Simulation summary

Pb$_{2}$ScNbO$_{6}$ in Amm2 by MACE-MPA-0 (machine-learned potential) (remark: without LO-TO splitting) -> highest phonon wavenumber at q = 0 (without LO–TO splitting) 696 cm⁻¹
In4PAs3 in Pmm2 by PBE (remark: without LO-TO splitting) -> highest phonon wavenumber at q = 0 (without LO–TO splitting) 288 cm⁻¹
CaGaGeH in P3m1 by r²SCAN (remark: without LO-TO splitting) -> highest phonon wavenumber at q = 0 (without LO–TO splitting) 1262 cm⁻¹
delta-WN, +1.2% strain applied along the [1-100] axis by PBEsol (remark: without LO-TO splitting) -> highest phonon wavenumber at q = 0 (without LO–TO splitting) 486 cm⁻¹
HgZnS$_{2}$ in P3m1 by Stillinger-Weber (force field) (remark: without LO-TO splitting) -> highest phonon wavenumber at q = 0 (without LO–TO splitting) 449 cm⁻¹
Al3As2Sb in Imm2, -2% biaxial strain in the (001) plane by PBEsol (remark: without LO-TO splitting) -> highest phonon wavenumber at q = 0 (without LO–TO splitting) 359 cm⁻¹
ScAg$_{2}$ in P6/mmm, at p = 3 GPa by PBEsol (remark: without LO-TO splitting) -> highest phonon wavenumber at q = 0 (without LO–TO splitting) 192 cm⁻¹
melonite (NiTe$_{2}$), biaxially strained by -1.5% in the (10-10) plane by LDA (remark: without LO-TO splitting) -> highest phonon wavenumber at q = 0 (without LO–TO splitting) 231 cm⁻¹
InGaSe$_{2}$, atomically thin sheet, +1.6% in-plane uniaxial strain perpendicular to the shortest lattice vector by PET-OMat-S (machine-learned potential) (remark: without LO-TO splitting) -> highest phonon wavenumber at q = 0 (without LO–TO splitting) 250 cm⁻¹
WS$_{2}$ in P6$_{3}$/mmc, biaxially strained by +1.2% in the (0001) plane by GFN1-xTB (tight binding) (remark: without LO-TO splitting) -> highest phonon wavenumber at q = 0 (without LO–TO splitting) 442 cm⁻¹; vs experiment: WS2 (P63/mmc): highest zone-centre phonon = 438 cm⁻¹ (at 300 K, by infrared reflectance, on a pressed pellet)
CdSiSb$_{2}$ in P4/mmm by SevenNet-0 (machine-learned potential) (remark: without LO-TO splitting) -> highest phonon wavenumber at q = 0 (without LO–TO splitting) 158 cm⁻¹
rock-salt ScS by PBEsol (remark: without LO-TO splitting) -> highest phonon wavenumber at q = 0 (without LO–TO splitting) 325 cm⁻¹
BaCaHf$_{2}$O$_{6}$ in Amm2 by MACE-MPA-0 (machine-learned potential) (remark: without LO-TO splitting) -> highest phonon wavenumber at q = 0 (without LO–TO splitting) 785 cm⁻¹
InBN$_{2}$ in P-4m2 by PET-MAD-S 1.6 (machine-learned potential) (remark: without LO-TO splitting) -> highest phonon wavenumber at q = 0 (without LO–TO splitting) 903 cm⁻¹
ZrTaCN in P4/mmm by PBEsol (remark: without LO-TO splitting) -> highest phonon wavenumber at q = 0 (without LO–TO splitting) 610 cm⁻¹
Cd$_{5}$Se$_{2}$Te$_{3}$ in I-4m2 by r²SCAN (remark: without LO-TO splitting) -> highest phonon wavenumber at q = 0 (without LO–TO splitting) 180 cm⁻¹
MgZr$_{2}$O$_{5}$ in Cmcm by SevenNet-0+D3(BJ) (machine-learned potential) (remark: without LO-TO splitting) -> highest phonon wavenumber at q = 0 (without LO–TO splitting) 690 cm⁻¹
α-MoB$_{2}$, biaxially strained by -3% in the (0001) plane by BLYP (remark: without LO-TO splitting) -> highest phonon wavenumber at q = 0 (without LO–TO splitting) 904 cm⁻¹
HfZrCrN$_{3}$ in P3m1 by MACE-MPA-0 (machine-learned potential) (remark: without LO-TO splitting) -> highest phonon wavenumber at q = 0 (without LO–TO splitting) 473 cm⁻¹
Fe$_{2}$PdNi in P4/mmm by EAM (force field) (remark: without LO-TO splitting) -> highest phonon wavenumber at q = 0 (without LO–TO splitting) 257 cm⁻¹
In$_{3}$AsSb$_{2}$ in Imm2, +0.75% strain applied along the [100] axis by MACE-MPA-0 (machine-learned potential) (remark: without LO-TO splitting) -> highest phonon wavenumber at q = 0 (without LO–TO splitting) 198 cm⁻¹
rock-salt KCl, at p = 8 GPa by MACE-MPA-0 (machine-learned potential) (remark: without LO-TO splitting) -> highest phonon wavenumber at q = 0 (without LO–TO splitting) 217 cm⁻¹; vs experiment: KCl (Fm-3m) at ambient pressure: highest zone-centre phonon = 145.4 cm⁻¹
rutile GeO2 in P42/mnm, -1.6% uniaxial strain along [100] by SevenNet-l3i5 (machine-learned potential) (remark: without LO-TO splitting) -> highest phonon wavenumber at q = 0 (without LO–TO splitting) 800 cm⁻¹; vs experiment: unstrained GeO2 (rutile, P42/mnm): highest zone-centre phonon = 870 cm⁻¹ (single crystal, nonpolarized backscattering Raman)
InSe, atomically thin sheet, biaxial in-plane strain ε = +1% by PBE (remark: without LO-TO splitting) -> highest phonon wavenumber at q = 0 (without LO–TO splitting) 212 cm⁻¹
wurtzite AlAs in P63mc by PBE (remark: without LO-TO splitting) -> highest phonon wavenumber at q = 0 (without LO–TO splitting) 350 cm⁻¹; vs experiment: AlAs (zinc blende, F-43m): highest zone-centre phonon = 363 cm⁻¹ (Raman)
PbSe in P6$_{3}$/mmc by PBE (remark: without LO-TO splitting) -> highest phonon wavenumber at q = 0 (without LO–TO splitting) 118 cm⁻¹
B$_{2}$NP in P-6m2 by MACE-MPA-0+D3(BJ) (machine-learned potential) (remark: doubtful: it relaxed to a cell whose proportions differ from the given one's by over 8%; without LO-TO splitting) -> highest phonon wavenumber at q = 0 (without LO–TO splitting) 1298 cm⁻¹
MoZrSe$_{4}$ in P-6m2 by LDA (remark: without LO-TO splitting) -> highest phonon wavenumber at q = 0 (without LO–TO splitting) 316 cm⁻¹
CoNiCu$_{2}$ in P4mm by MACE-MPA-0 (machine-learned potential) (remark: without LO-TO splitting) -> highest phonon wavenumber at q = 0 (without LO–TO splitting) 249 cm⁻¹
CdAs$_{2}$O$_{6}$ in P-31m, biaxially strained by +2% in the (0001) plane by PBEsol (remark: without LO-TO splitting) -> highest phonon wavenumber at q = 0 (without LO–TO splitting) 707 cm⁻¹
Ca$_{2}$AlSb in Amm2 by LDA (remark: without LO-TO splitting) -> highest phonon wavenumber at q = 0 (without LO–TO splitting) 259 cm⁻¹
SbInSe$_{2}$Te in R3m by PBE+D3(BJ) (remark: without LO-TO splitting) -> highest phonon wavenumber at q = 0 (without LO–TO splitting) 186 cm⁻¹